According to HSE06+D3, orthorhombic I [Cmce] has an atomic volume of 46 Å3/atom. When it is measured, the volume is 41.15 Å³/atom (100 K, diffraction).

At the M06-SX level, rock salt yttrium monoselenide (-1.6% uniaxial strain along [001]) shows a theoretical band gap of 0.0 eV. When unstrained YSe (Fm-3m) is measured, the band gap is 0 eV (a metal, no gap).

According to HSE06+D3(BJ), C16H11ClO [P1] (+1% biaxial strain in the (001) plane) has a theoretical band gap of 3.1 eV.

At the SevenNet-l3i5 (machine-learned potential) level, Ti5NbCo6 [Immm] (remark: doubtful: it relaxed to a cell whose proportions differ from the given one's by over 8%) shows a lowest optical phonon frequency at Γ (imaginary shown as negative) of 47.55 cm⁻¹.

According to r²SCAN, W2NbCN2 [Amm2, orthorhombic] has a longest N bond length in the first coordination shell of 2.232 Å.

According to EAM (force field), Ta5WMo6 [Immm] has a VRH shear modulus G of 95.31 GPa, a Young's modulus (Voigt–Reuss–Hill average) of 251.2 GPa, a Poisson's ratio νH in the Hill approximation of 0.318, a polycrystalline longitudinal elastic wave velocity vl of 5.070 km s⁻¹, a polycrystalline transverse sound velocity of 2.619 km s⁻¹ and a Debye temperature from elastic constants of 342.4 K.

At the r²SCAN level, Sc3CoGa3Ge2 (scandium cobalt gallium germanide) [P-62m, hexagonal] shows a lattice parameter along the a axis of 6.634 Å, a unit cell dimension c of 3.941 Å, a ρ of 6.061 g/cm^3 and an avg. NN distance rNN of 2.574 Å.

At the HSE06 level, CrPS3 [C2/m, monoclinic] (on the lattice of CrPSe3) shows a largest local magnetic moment (spin contribution) of 3.185 μ_B.

According to r²SCAN, TaCr2C (tantalum chromium carbide) [Cmmm, orthorhombic] (remark: without LO-TO splitting) has a highest phonon wavenumber at q = 0 (without LO–TO splitting) of 719 cm⁻¹.

According to PBEsol, Ba2ZnSbBi [Cmc2_1, orthorhombic] has a ρ of 6.196 g/cm^3, an avg. NN distance rNN of 3.054 Å, a lattice parameter along the a axis of 4.773 Å, a lattice constant b of 17.78 Å, a unit cell dimension c of 8.471 Å and an avg. NN distance at the Sb site (2 neighbors) of 2.773 Å.

According to r2SCAN+D3(BJ), Bi4S3 (bismuth sulfide) [R-3m, rhombohedral] (on the lattice of Sb4S3) has an avg. NN distance rNN of 2.813 Å and an average first-shell bond length around the Bi site of 2.868 Å.

According to PBEsol, GdAu2Mg [Fm-3m] (on the lattice of GdAu2Li) has a net spin moment of 1.8 μB/atom.

According to LDA, Ta2W3Sn intermetallic [Cmmm, orthorhombic] has a density of electronic states g(E) within roughly 0.2 eV on either side of the Fermi level of 0.601 states/eV per atom.

According to HSE06, SrRh2Ga2 intermetallic [Fddd, orthorhombic] (remark: doubtful: it includes the strain energy of another functional's geometry) has a formation energy from the elements of -0.9 eV/atom.

According to LDA, PdNi6Au2In3 intermetallic [P3m1, trigonal] has a density of electronic states g(E) within roughly 0.4 eV on either side of the Fermi level of 0.874 states/eV per atom.

At the PBEsol level, ScY2Ga2N5 [Imm2] shows a CBM effective mass of 0.28 m_0.